Computed values

According to r2SCANh, Rb2TeI6 (No. 225) has a length of lattice vector a of 11.751 angstrom.

At the PBE0 level, CoCO3 (R-3c) shows an elastic stiffness coefficient c33 of 156 GPa, an elastic stiffness coefficient c44 of 51.6 GPa and an elastic stiffness coefficient c66 of 76.1 GPa.

According to DFT (LDA), vacancy-ordered double perovskite Rb2TeBr6 (Fm-3m) has a length of lattice vector a of 10.429 angstrom. As measured, Rb2TeBr6 (Fm-3m) has a = 10.774 Å (synchrotron powder X-ray diffraction).

At the r2SCAN+D3 level, LaAgSb2 (No. 129) shows a length of lattice vector a of 4.379 angstrom and a lattice parameter c of 10.965 angstrom. In the lab, it shows a = 4.391, c = 10.848 Å (tetragonal ZrCuSi2-type, powder XRD).

At the HSEsol level, Ba2YTaO6 (No. 225) (remark: of the electrons alone, at long wavelengths) shows a refractive index n of 2.03 and a n_max − n_min of 0.000.

According to RPBE, GdScO3 (No. 62) has an ε_inf of 4.94.

At the DFT (PBE) level, LuCo3 (R-3m) shows a length of lattice vector a of 4.934 angstrom and a lattice parameter c of 24.068 angstrom. When it is measured, a = 4.955, c = 24.101 Å (PuNi3 type, X-ray diffraction).

At the revPBE+D3 level, half-Heusler HfCoSb shows an orientation-averaged shear modulus G of 93.4 GPa, an isotropic Young's modulus of 234 GPa, an aggregate Poisson's ratio of 0.251, an elastic stiffness coefficient c11 of 306 GPa, an elastic stiffness coefficient c12 of 81.4 GPa and an elastic stiffness coefficient c13 of 81.4 GPa. In the lab, it shows a Young's modulus of 192 GPa (half-Heusler, polycrystal, PEM).

According to revPBE, cubic perovskite KMnF3 (No. 221) has a length of lattice vector a of 4.318 angstrom. In experiments on it, a = 4.191 Å (cubic perovskite, 298 K).

According to PBE0, orpiment (As2S3) (P21/c) (on the r2SCAN+rVV10 structure) has a theoretical direct gap Eg^dir of 3.64 eV. In experiments on As2S3 (phase not stated), the smallest direct gap is 2.9 eV (single crystal, optical absorption and reflectivity).

According to BEEF-vdW, B2 LuPd has a length of lattice vector a of 3.469 angstrom. Experimentally, it has a = 3.422 Å (diffraction).

According to r2SCAN0, K4Nb2S11 (No. 29) has a ΔHf of -1.12 eV atom⁻¹.

According to RPBE, CaZn2N2 (No. 164) has a length of lattice vector a of 3.509 angstrom and a lattice parameter c of 6.116 angstrom. Measurements on CaZn2N2 (P-3m1) find a = 3.464, c = 6.01 Å (powder X-ray diffraction).

According to PBE0, cubic BAs has an average volume per atom of 13.6 Å^3/atom. Experiment gives BAs (F-43m) a volume of 13.63 Å³/atom (diffraction).

At the vdW-DF3-opt2 level, 2H-SnS2 (remark: without LO-TO splitting) shows a highest Γ-point phonon frequency of 328 cm⁻¹. As measured, SnS2 (P-3m1) has a highest zone-centre phonon of 339 cm⁻¹ (single crystal, room-temperature far-infrared reflectivity).

At the B3LYP level, CoP2 (No. 14) shows a theoretical direct gap Eg^dir of 1.05 eV. Measurements on CoP2 (P21/c) find a band gap of 0.34 eV (powder, temperature dependence of resistivity).